Computed values

We ran r²SCAN+rVV10 on AgIn2AsTe2 (space group Cc, monoclinic) and found that its shear modulus is 17 GPa and its Young's modulus is 45 GPa.
When AgGaTe2 (space group I-42d) is calculated with strained cells' levels (r²SCAN, without spin-orbit coupling), the holes' deformation potential is 2.8 eV.
When AgMg2GaSe4 (space group I-42m, tetragonal) (temperature: 300, mass of: Se, mass: 32.1) is calculated with Boltzmann equation in r²SCAN, with Se's mass set to 32.1, the mean lattice thermal conductivity at 300 K by the Boltzmann equation in r2SCAN, with one element's mass changed is 2.99 W/(m K), the lattice thermal conductivity in its best direction at 300 K by the Boltzmann equation in r2SCAN, with one element's mass changed is 3.13 W/(m K), the lattice thermal conductivity in its worst direction at 300 K by the Boltzmann equation in r2SCAN, with one element's mass changed is 2.70 W/(m K), the ratio of the best direction's lattice thermal conductivity to the worst's at 300 K by the Boltzmann equation in r2SCAN, with one element's mass changed is 1.16, the mean lattice thermal conductivity with one isotope of each element at 300 K by the Boltzmann equation in r2SCAN, with one element's mass changed is 3.03 W/(m K) and the mean width of the phonons, as a share of their frequency, at 300 K by the Boltzmann equation in r2SCAN, with one element's mass changed is 2.16 %.
We ran r²SCAN+U on Cu8Fe2O5(PO4)4 (space group C2/m, monoclinic) and found that its bulk modulus is 114 GPa.
We ran DFT-r2SCAN on Li3Sc5O8 (space group R-3m, rhombohedral) and found that its energy of formation is -3.18 eV per atom.
In the lab, MoGe2 (β, MoSi2 type, I4/mmm) shows a density of 8.91 g/cm³ (calculated from X-ray cell). We ran r²SCAN+rVV10 on MoGe2 (space group Pnma) and found that its density is 8.57 g/cm³, its energy above competing phases is -101 meV/atom, its cohesive energy is 4.89 eV/atom and its states at Fermi level is 0.10 per eV per atom.
We ran DFT-r2SCAN on the (100) surface of PmN (space group Fm-3m) (remark: 4f levels left out) and found that its ionization potential is 3.15 eV.
When Ca2RuH6 (space group Fm-3m, cubic) is calculated with DFT-r2SCAN, the shear modulus is 45 GPa and the Young's modulus is 108 GPa.
We ran DFT-HSE06 on Ge2TeS2 (space group Cc, monoclinic) and found that its calculated least direct gap is 2.24 eV.
When the (10-10) face of CdZn7O8 (space group P3m1, trigonal) is calculated with DFT-r2SCAN, the surface energy is 1.02 J/m².
We ran DFT-r2SCAN on Sc3ZrB8 (space group P6/mmm) and found that its shear modulus is 213.5 GPa and its Young's modulus is 476 GPa.
We ran HSEsol on Mg4Mo2O9 (space group P-3c1, trigonal) and found that its calculated least direct gap is 1.50 eV, its calculated band gap with spin-orbit coupling is 1.44 eV, its density is 4.70 g/cm³ and its energy above competing phases is 67 meV/atom.
Experimentally, In2BP3O12 (P63/m) has a volume of 12.42 Å³/atom (293 K, diffraction). We ran r²SCANh on In2BP3O12 (space group P63/m) and found that its volume is 12.6 Å³ per atom.
We ran DFT-r2SCAN on MnZrO3 (space group R-3, rhombohedral) and found that its energy of formation is -2.95 eV per atom.
When Nd3FeO6 (space group Cmc21, orthorhombic) is calculated with DFT-r2SCAN (remark: 4f moments left out), the largest atomic moment is 3.63 μB, the magnetisation is 0.39 T and the lead of parallel spins over the best other order is 1 meV per magnetic atom.
When In2BiTe (space group R-3m) is calculated with Meep, on r²SCAN, the wire-grid extinction ratio at 248 nm is 17.7 dB and the wire-grid transmittance at 248 nm is 44 %.
We ran DFT-r2SCAN on the (510) face of Nb4Ru (space group C2/m, monoclinic) and found that its work function is 4.37 eV.
We ran DFT-r2SCAN on Ag2BeSnSe4 (space group I-4) (temperature: 300) and found that its lattice thermal conductivity in its best direction at 300 K by the Boltzmann equation in r2SCAN is 0.85 W/(m K), its mean lattice thermal conductivity with one isotope of each element at 300 K by the Boltzmann equation in r2SCAN is 0.80 W/(m K), its share of the heat-carrying phonons' scattering that is by four-phonon collisions at 300 K by the Boltzmann equation in r2SCAN is 33.8 %, its free path beyond which half of the heat is carried at 300 K by the Boltzmann equation in r2SCAN is 16.6 nm, its lattice thermal conductivity along a at 300 K by the Boltzmann equation in r2SCAN is 0.85 W/(m K) and its lattice thermal conductivity along b at 300 K by the Boltzmann equation in r2SCAN is 0.85 W/(m K).
We ran r²SCAN, from the optical spectrum on Sr3Ru2O7 (space group I4/mmm) and found that its plasma energy of the free electrons is 2.80 eV.
When La5SbTe4 (space group I4/m, tetragonal) (spin-orbit: if heavy) is calculated with Eliashberg theory (on r²SCAN's linear response, with PBEsol's spin-orbit correction), the superconducting temperature by isotropic Eliashberg theory is 0.0 K, the superconducting temperature by anisotropic Eliashberg theory in r2SCAN, with any correction for spin-orbit coupling is 0.0 K, the electron-phonon coupling λ is 0.35, the logarithmic mean energy of the phonons that couple in r2SCAN, with any correction for spin-orbit coupling is 10.1 meV, the Sommerfeld coefficient γ in r2SCAN, with any correction for spin-orbit coupling is 19.80 mJ/(mol K²) and the product of λ and the phonons' mean square energy in r2SCAN, with any correction for spin-orbit coupling is 45 meV².
We ran Meep, on r²SCAN on Pr2CuBi4 (space group P-4m2) and found that its contrast of the mask's dense lines is 93.2 % and its mask's difference in best focus between two pitches is 10.1 nm.
We ran r²SCAN+DMFT at 600 K with a fixed double counting on Mn4Co3 (space group R-3, rhombohedral) and found that its resistivity's change with a tenth of the assumed scattering rate is 4 %, its paramagnet's power factor at 600 K by DMFT is 1.4 μW/(cm K²) and its paramagnet's electronic thermal conductivity at 600 K by DMFT is 13.3 W/(m K).
We ran DFT-r2SCAN on Ca4SbAsO (space group I4mm, tetragonal) and found that its volume is 24.3 Å³ per atom.
We ran r²SCANh on LiNbO2 (space group P63/mmc) and found that its net moment is 0.00 μB per atom.